Crystal	Space group	Case	measured	Theory	Remark	Result
lead fluoride iodide	No. 129	-	-	r²SCAN	-	ε$_{elec}$ from r2SCAN 5.48
Sr$_{6}$Ni$_{4}$Ga$_{2}$O$_{17}$	No. 20	no spin	-	r²SCAN+U	-	crystal density 5.55 g/cc
NiAs-type IrSn	No. 194	-	-	GGA-PBE	-	ΔH$_{f}$ -0.20 eV per atom
Bi$_{2}$ZnF$_{8}$	No. 12	-	-	r²SCAN	-	calculated band gap 5.09 eV
BiCdO2Cl	P21/m	-	-	HSE06	-	calculated band gap 4.17 eV
4H-SiC, doped with 10^19.55 cm⁻³ Al, grown at 1700 °C with anion share 0.9	-	-	-	VASP (PBEsol with hybrid band edges)	-	log₁₀ of the free-hole density n$_{h}$ in cm⁻³ 17.08; acceptor binding energy 0.354 eV; compensating charge density (log10 of the value in cm⁻³) 16.84; thermodynamic supersaturation -0.0470 eV
fcc metallic lead	-	-	density = 11340 kg/m³ (sheet), cohesive energy = 195.2 kJ/mol (enthalpy of atomisation)	r²SCAN	-	crystal density 11.04 g/cc; signed distance to the hull of all other phases (positive above) -2 meV/atom; atomization energy per atom 2.82 eV per atom; density of states at the Fermi level 0.49 per eV per atom
PdTl2	Fm-3m	-	PdTl2 (I4/mcm): volume = 21.58 Å³/atom (diffraction)	r²SCAN+rVV10	-	volume per atom 23.9 A^3/atom
Rh2Pt2Au	I4/mmm	(105) surface	-	learned potential, on a structure that it relaxed and DFT didn't	-	N adsorption energy from a machine-learned potential (structure relaxed with the same potential) -0.19 eV; O adsorption energy from a machine-learned potential (structure relaxed with the same potential) 0.50 eV; difference in adsorption energies E$_{ad}$(N) − E$_{ad}$(O) predicted by an ML potential on its own relaxed structures -0.69 eV
SmCu₂Si₂	I4/mmm, tetragonal	H interstitial defect	-	r²SCAN	4f moments left out	binding energy of a single interstitial H atom -0.70 eV; change in cell volume induced by one extra hydrogen atom 2.9 Å³; total magnetic moment of the cell with one extra H atom relative to the pristine cell 0.00 μ_B
Ba$_{2}$PdBi	No. 225	-	-	r²SCAN	-	volume per atom 35.0 A^3/atom
YPd$_{2}$Si(110)	No. 62	-	-	r²SCAN	-	surface energy per unit area 1.42 J/m^2
W$_{5}$Ga$_{2}$C$_{4}$	No. 187	-	-	r²SCAN	-	net magnetic moment μ 0.00 μB per atom
KNaSO$_{4}$	No. 164	-	-	r²SCAN	-	ΔH$_{f}$ -1.98 eV per atom
+0.5%-strained Ga$_{2}$AsSb	-	-	-	GGA-PBEsol	-	ΔE vs. binaries 31.5 meV/atom
GaAcO$_{3}$	No. 221	-	-	r²SCAN	-	shear modulus G 113 GPa; modulus of elasticity 283 GPa
Y2Co2Ga	Immm	no spin	-	r²SCAN	-	crystal density 6.70 g/cc; atomization energy per atom 4.37 eV per atom; density of states at the Fermi level 0.897 per eV per atom
threefold F beside Ti in polar HfO2 at Δμ(O) = −2 eV	-	-	-	our DFT code (r²SCAN, Freysoldt)	Fermi level 2 eV below the conduction edge	formation energy E$_{f}$ 0.737 eV
DyRuSi	No. 62	-	-	r²SCAN	-	volume per atom 17.7 A^3/atom
crystal of BP with silicon doping of 10^20.35 per cm³, thermally annealed at 700 °C following 1100 °C growth at anion share 0.5 under hydrogen at 10^−1 bar	-	-	-	VASP (PBEsol with hybrid band edges)	in holes, at the solubility limit	common logarithm of the doping limit per cubic centimetre 17.94
H–Si(NH)–CH2–Si–OH dimers at +0.5% strain	-	-	-	r²SCAN ΔSCF with a full core hole	-	ΔBE(N 1s) -1.07 eV; right-atom Si 2p BE shift 1.20 eV
B(i-C3H7)Cl$_{2}$ (T = 100 °C)	-	-	-	B3LYP-D3(BJ)	-	transition state energy E$_{TS}$ on the oxide surface 0.21 eV; reaction energy on oxide -0.64 eV
LuTeBr	P21/m	-	-	r²SCAN+D4	-	crystal density 6.17 g/cc
niobium(II) sulfide	No. 129	-	NbS (P-6m2): volume = 15.55 Å³/atom (diffraction)	r²SCAN	-	volume per atom 15.9 A^3/atom
Sr$_{3}$H$_{2}$(BH$_{4}$)$_{2}$F$_{2}$	No. 2	-	-	r²SCANh	-	volume per atom 10.9 A^3/atom
PbLaSnF7	Cm	-	-	r²SCAN	-	ΔH$_{f}$ -3.24 eV per atom
TiN on 1.2 nm HfO2 and 0.5 nm SiO2, oxygen plane with 3 C	-	-	-	VASP (PBE)	-	threshold voltage V$_{th}$ 0.291 V; channel sheet charge density 8.56 10¹²/cm²; Φ$_{m}$,eff 4.48 eV
RbPd$_{2}$P$_{2}$(110)	No. 139	-	-	r²SCAN	-	work function φ 2.78 eV
LaIr$_{2}$SiAs	No. 129	-	-	r²SCAN	-	ΔH$_{f}$ -1.03 eV per atom
carbon complexed with silicon in Al$_{12}$Ga$_{24}$N$_{36}$	-	-	-	HSE06 configuration-coordinate curves (equal parabolas), with PBE+U band edges corrected to HSE06	-	energy barrier for hole capture 0.0131 eV
LiZn$_{2}$GaO$_{4}$(102)	No. 82	-	-	band alignment in G0W0 (on r²SCAN's bands)	-	G0W0 ionization potential 7.94 eV; electron affinity χ of the lowest-energy surface from G_0W_0 3.71 eV
Pb$_{3}$Ta$_{2}$Nb$_{2}$O$_{13}$	No. 8	Tl$_\text{Pb}$	-	r²SCAN	-	room-temperature linewidth of the acceptor emission band 0.52 eV; Huang-Rhys factor of the defect 14.1